Computed values

wurtzite InN (P63mc), +1.5% uniaxial strain along [1-100], other dimensions held by LDA (remark: without LO-TO splitting) → ω_max(Γ) 569 cm⁻¹ [observed: InN (F-43m): highest zone-centre phonon 457 cm⁻¹ (film, Raman scattering)]